Simulation summary

When hexagonal perovskite rubidium nickel trichloride is calculated with PBE0, the largest spin moment on one atom is 1.645 μB. When it is measured, the ordered moment is 1.3 μB (for Ni, at a low temperature, by neutron scattering).

We ran MACE-MPA-0 (machine-learned potential) on NdYAu2Bi4 [P4mm] and found that its volume is 27.3 Å³/atom.

We ran PBEsol on La2FeAlO6 [P4/mmm] (pressure: 20 GPa) and found that its change in volume is -8.387 %.

We ran PBEsol on SrNbO3 [Imma] (constrained to the SrZrO3 lattice) and found that its density of states within about 0.2 eV of the Fermi level is 0.280 states/eV per atom.

We ran PBEsol on Ge7Sn [P3m1] and found that its volume is 24.3 Å³/atom.

We ran LDA on Li3VO4 [Pmn21] and found that its volume is 10.1 Å³/atom. Experiment gives it a volume of 10.65 Å³/atom (diffraction).

We ran PBE+D3 on Li2Ca4ZnCd [R-3m] and found that its density of states within about 0.2 eV of the Fermi level is 0.971 states/eV per atom.

We ran WC on a sheet of HfSeTe (+3% biaxial strain in its plane) (remark: doubtful: the gap is so narrow that the bands may be crossed or inverted) and found that its calculated band gap is 0.10 eV.

We ran PBE on Pb2ZrTiO6 [R3m] (+1% biaxial strain in the (0001) plane) and found that its hole mass (harmonic mean over directions) is 0.713 m_e, its energy relative to the unstrained cell is 2.280 meV/atom and its mean in-plane stress, positive in tension is 2.604 GPa.

When NbMoO5 [Amm2] (-1.5% axial strain in the [001] direction) is calculated with PBEsol, the longest distance from Mo to its first shell of neighbours is 2.063 Å and the mean transverse strain is 0.410 %.

We ran PBEsol on GaAlN2 [Pm] (-1.5% biaxial strain parallel to (100)) and found that its energy relative to the unstrained cell is 7.562 meV/atom and its mean in-plane stress, positive in tension is -9.239 GPa.

We ran GLLB-SC on M'-yttrium orthotantalate (+3% biaxial strain parallel to (100)) and found that its hole mass (harmonic mean over directions) is 2.418 m_e.